Calculated properties

gamma'-Bi$_2$MoO$_6$; HSE06; theoretical band gap: 4.07 eV [expt.: Bi2MoO6 (orthorhombic, Pca21): band gap 2.74 eV (powder, UV-vis diffuse reflectance)]
Cs2HgCl4 (space group Pnma); r²SCAN+D3; average volume per atom: 35.2 Å³/atom [expt.: volume 35.76 Å³/atom (295 K, diffraction)]